First-principles data

Compound, Space group, System, measured, Functional, Remark, Result
hexagonal WReS2Se2, P-6m2, -, -, SCAN, doubtful: it includes the strain energy of another functional's geometry, formation enthalpy -0.40 eV/atom
SrPbPI, Pmm2, -, -, PET-OMAD-S+D3(BJ) (machine-learned potential), -, volume 41.3 Å^3/atom
orthorhombic Sc6InN7, Immm, -1.5% [010] uniaxial strain, -, DFT (PBE), -, maximum first-shell In–neighbour separation r_max 2.357 Å; mean lateral strain ε_lat 0.381 %
rhombohedral CuTiO2, R-3m, -, -, DFT (PBEsol), -, formation enthalpy -2.04 eV/atom
quartz-type germanium dioxide, -, -, "volume = 13.54 Å³/atom (298 K, diffraction)", DFT (PBEsol), -, volume 13.6 Å^3/atom
trigonal Cd2MgSe3, P3m1, -, -, PET-OMAD-S (machine-learned potential), -, volume 27.5 Å^3/atom
trigonal Ge2SbInTe5, P3m1, -, -, DFT (PBEsol), doubtful: the gap is so narrow that the bands may be crossed or inverted, theoretical energy gap 0.08 eV
tetragonal ordered Sn0.125Si0.875, P-4m2, -, -, DFT (PBEsol), -, elastic Debye temperature θD 494.8 K
cubic Mn2O3 (manganese(III) oxide), Ia-3, "uniaxial [001] strain of +1.5%, laterally clamped", -, PBE+U, -, magnetization M 1.60 Bohr magnetons per atom
L12 Ni3Pt, -, -, -, EAM (force field), -, bulk modulus B0 211 GPa
Ge3Si3N8, C2, -2.4% biaxial strain in the (010) plane, -, PBE0@PBE, -, theoretical minimum vertical band gap 5.236 eV
rhombohedral ordered Mg0.75Zn0.25Se, R-3m, shear strain of +6.75% between the [0001] and [1-100] directions, -, PET-OMat-S (machine-learned potential), -, ΔE vs. the undeformed cell 10.11 meV/atom; shear stress σs 2.389 GPa